rev-vdW-DF2 gives CdSn2Se2Te in C2/c, #15 (C2 chemical order, 56% hetero-pairs) a calculated energy band gap of 0.0 eV.
DFT-PBE predicts that NaBiS2 in R-3m, #166 (-1.5% biaxial strain parallel to (0001)) has a calculated energy band gap of 1.6 eV. In the lab, NaBiS2 (alloy, Fm-3m) shows a band gap of 1.4 eV (nanostructure, optical absorption).
DFT-r2SCAN gives a nanosheet of GaNbTe2Se2 a calculated energy band gap of 0.0 eV.
DFT-r2SCAN predicts that Ir3O8 in Cmmm, #65 has a calculated energy band gap of 0.0 eV.